First-principles data

Crystal, Space group, Case, Theory, Remark, Ionization energy [eV], measured
B1 lead(II) sulfide, -, "(001) surface, film 18.1 angstroms in thickness", DFT-PBEsol, -, 4.6, PbS (Fm-3m): ionisation energy = 5 eV (photoemission threshold)
cubic copper(I) oxide, #224, "(111) surface, film 7.3 angstroms in thickness", DFT-r2SCAN, -, 4.8, "ionisation energy = 5.54 eV (cuprite, simple cubic, (111) face, 300 K, photoemission with 6 eV laser light)"
orthorhombic SnSi5, #44, "(010) surface, d_slab = 17.8 Å, hydrogen termination", PW91, -, 4.3, -
orthorhombic SnSi2, #44, "(010) surface, d_slab = 18.6 Å, hydrogen termination", DFT-PBE, -, 4.4, -
rhombohedral PbSnSSe, #160, "(11-20) surface, film 8.5 angstroms in thickness", DFT-r2SCAN, -, 4.7, -
aluminum nitride, -, "(10-10) surface, film 5.4 angstroms in thickness", DFT-PBEsol, -, 5.8, "AlN (P63mc): ionisation energy = 9.5 eV (air-exposed epitaxial film, unchanged after sputter and anneal, synchrotron ARUPS)"
rhombohedral GaBAsSb, #160, "(11-20) surface, film 7.7 angstroms in thickness", HSE06@PBE, -, 5.1, -
rhombohedral boron nitride, -, "two-dimensional (2D) nanosheet, number of layers: 3", r²SCAN+rVV10, doubtful, 5.9, -
CaF2, -, "(010) film, about 7 Å thick, with Cl for the outermost F", DFT-PBEsol, -, 8.0, -
rhombohedral BiSbSeTe2, #160, "two-dimensional (2D) nanosheet, 1-layer", PBE+D3(BJ), doubtful, 5.1, -
hexagonal cadmium sulphide, -, "(10-10) surface, film 18.2 angstroms in thickness", PBE0@PBE, -, 7.0, CdS (P63mc): ionisation energy = 7.21 eV
trigonal Nb3VC2, #156, "(11-20) surface, film 9.3 angstroms in thickness", DFT-r2SCAN, -, 3.3, -
rhombohedral CuInSTe, #160, "(11-20) surface, film 4.2 angstroms in thickness", rSCAN, -, 5.3, -
wurtzite magnesium telluride, -, "(11-20) surface, film 20.5 angstroms in thickness", DFT (LDA), -, 6.0, -
zinc-blende SiGe, -, "(110) surface, d_slab = 5.9 Å, hydrogen termination", rSCAN, -, 4.9, -
rhombohedral In2CO, #160, "(11-20) surface, film 9.2 angstroms in thickness", DFT-r2SCAN, -, 4.8, -
indium(III) nitride, -, "thin (10-10)-oriented layer, approximately 12 Å thick", DFT-r2SCAN, -, 5.2, -
Mg2CdZnO4, P3m1, "(11-20) surface, 6.6 Å film", DFT-PBEsol, -, 5.8, -
tetragonal HZO, #88, "(110) surface, film 7.1 angstroms in thickness", DFT-PBEsol, -, 5.8, -
monoclinic WMo2S3Se3, #8, "two-dimensional (2D) nanosheet, number of layers: 2", DFT-PBEsol, doubtful, 4.9, -
AlBN2, Pmc21, "(010) surface, 5.0 Å film", DFT-HSE06, -, 5.9, -
rhombohedral indium monotelluride, #160, "two-dimensional (2D) nanosheet, number of layers: 2", DFT (LDA), doubtful, 5.2, -
rhombohedral InSbTe3, #160, "two-dimensional (2D) nanosheet, 1-layer", PBE+D3(BJ), doubtful, 5.2, -
trigonal SnCd2Se2Te, #156, "(11-20) surface, film 8.4 angstroms in thickness", DFT-PBEsol, -, 4.4, -